NaS2Sb (space group Cc) by hybrid DFT (HSE06) => calculated band gap 1.4 eV; vs expt.: NaS2Sb (C2/c): optical gap 1.73 eV (at room temperature, by diffuse reflectance, on a powder)
VTcF6 (space group Fm-3m) by r2SCAN+U => formation energy per atom -2.7 eV per atom
CaNi2P2 (space group I4/mmm) by the RPA on formation and cohesion (on PBEsol's orbitals) => formation energy in the random phase approximation -0.82 eV per atom
Sr2MgReO6 (space group I4/m) by DFT (r2SCAN) => V/N 12 Å^3/atom; vs expt.: Sr2MgReO6 (I4/mmm): volume 12.30 Å³/atom (diffraction)
CoFe3KO7 (space group P3) by r2SCAN+U fit to orders, Monte Carlo => Néel point from a spin-model fit to magnetic orders 1202 K
LuYCo2Ge4 (space group Pmma) by DFT (r2SCAN) => formation energy per atom -0.6 eV per atom
AgBiSe3Sn (space group P3m1), element: Ag by PBEsol, harmonic => minimum PBEsol ω_opt at Γ (< 0 if imaginary) 53 cm^-1, GGA-PBEsol frequency of the top Gamma-point phonon excluding the LO shift 166 cm^-1, lowest phonon frequency at cell-doubling q-points (PBEsol, negative if imaginary) 19 cm^-1, most negative imaginary-mode wavenumber calculated with the PBEsol functional (0 if none) 0 cm^-1, PBEsol highest phonon frequency ω_max 166 cm^-1, centroid of the PBEsol phonon density of states 92 cm^-1
Br2Mn7O6 (space group P-4m2) by r2SCAN+U (remark: the magnetic order is undecided) => net spin moment 0.3 μ_B/atom
Pt3Rb2Te4 (space group Fddd) by r2SCANh => r2SCANh band gap 1.54 eV
RbCaCoH6 (space group F-43m) by DFT (r2SCAN) => formation energy per atom -0.4 eV per atom
H2Mg4Pt3 (space group I4/mmm) by DFT (r2SCAN) => V/N 13 Å^3/atom
K2NaO4V (space group Ccc2) by hybrid DFT (HSE06) => calculated direct gap Eg^dir 5.44 eV